Formula	Symmetry	System	Theory	Remark	Result	measured
ordered Ba0.5Sr0.5MgBi2	I4mm	antimony atom occupying a bismuth lattice site (site 2 of 3), on 1 of 20 sublattice sites	r2SCAN+rVV10	-	substitution energy -0.35 eV	-
chalcopyrite ZnSiSb2(110) surface	-	8.5 Å thick	PET-OMAD-S (machine-learned potential)	-	surface energy 0.60 J/m²	-
Zr3TaSe7Te	Cm	-	rVV10	-	density of states within about 0.4 eV of the Fermi level 0.366 states/eV per atom	-
hafnium palladium silicide (Hf2PdSi2)	C2/m	-	PET-OMat-S (machine-learned potential)	-	energy of formation -0.86 eV per atom	-
W-Ru-Ir compound W2Ru3Ir3	Pm	silver atom occupying an iridium lattice site (site 3 of 3), on 1 of 12 sublattice sites	r2SCAN+SOC	-	density of states within about 0.4 eV of the Fermi level 0.504 states/eV per atom	-
Fe2Co3	-	(0001) film, about 8 Å thick ({111} on the underlying cubic axes), with Mn for the outermost Co	WC	-	net moment 2.43 μB per atom	-
InGaAl3P5	Imm2	-	r2SCAN+D4	-	energy of formation -0.61 eV per atom	-
Bi2SbTe	R-3m	(10-10) surface, 4.0 Å film	HSE06	-	work function 4.68 eV	-
fluorite-type purple plague	-	magnesium atom occupying an aluminum lattice site, dopant: Mg, 6.25%	HSE06	-	density of states within about 0.4 eV of the Fermi level 0.254 states/eV per atom	-
Ca-Ti-Ir compound CaTi2Ir3	P4/mmm	-	PBEsol	-	bulk modulus 156 GPa	-
ordered SrSe0.25Te0.75	Cmmm	-	PET-OMAD-S (machine-learned potential)	-	bulk modulus 38 GPa	-
zirconium monogermanide(010) surface	Cmcm	20.1 Å thick	HSE06	-	density of states within about 0.2 eV of the Fermi level 0.418 states/eV per atom	-
yttrium fluoroselenide	Pnma	neutral selenium vacancy defect, 24-atom supercell, referenced to the pure elements	LDA	doubtful: it includes the strain energy of another functional's geometry	defect formation energy 4.83 eV	-
ordered Mg0.125Cd0.75Zn0.125Se	P-42m	neutral cadmium vacancy defect (site 1 of 3), 32-atom supercell, referenced to the pure elements	r2SCAN	-	defect formation energy 4.00 eV	-
La-Rh-Au compound La2Rh2Au	Cmmm	neutral lanthanum vacancy defect, periodic cell with 25 atoms	r2SCAN	-	mean outward shift of the defect site's first shell of neighbours 0.039 Å; largest shift of a host atom 0.289 Å	-
La6CO5	C2/m	(010) surface, 16.4 Å film	r2SCAN+D3(BJ)-ATM	-	work function 2.65 eV	-
Mg-Sc-Fe compound MgSc3Fe2	P4/mmm	(110)-oriented surface, 11.0 Å thick	HSE12s	doubtful: it includes the strain energy of another functional's geometry	surface energy -0.86 J/m²	-
15R-zinc sulfide	R3m	carbon atom occupying a sulfur lattice site (site 4 of 5), dopant: C, 20%	r2SCAN	-	lattice constant a 3.790 Å; lattice constant c 45.54 Å; mean distance from the doped site to its 4 nearest neighbours 2.310 Å; change in volume per atom -3.996 %	-
FrAsH(010) surface	C2/m	11.5 Å thick	PBEsol	-	ionization potential 2.08 eV	-
La-Pt-Al compound LaPtAl	Pnma	-	PBEsol	-	calculated band gap 0.00 eV	-
BiSb3Te6	Imm2	(100) surface, 8.7 Å film	HSE12s	-	calculated band gap 0.00 eV	bulk BiSb3Te6 (alloy, R-3m): band gap = 0.17 eV (FTIR absorption edge)
hP12-tungsten diboride	-	gallium atom occupying a boron lattice site (site 2 of 3), on 1 of 32 sublattice sites	r2SCAN	-	density of states within about 0.4 eV of the Fermi level 0.265 states/eV per atom	-
Ca2PtAl3	R-3m	Mg substituting for Ca, 12.5% Mg	OFR2	-	density of states within about 0.4 eV of the Fermi level 0.433 states/eV per atom	-
Mg-Zr-Zn-Sn compound MgZrZnSn	P-1	-	GAM	-	density of states within about 0.4 eV of the Fermi level 0.395 states/eV per atom	-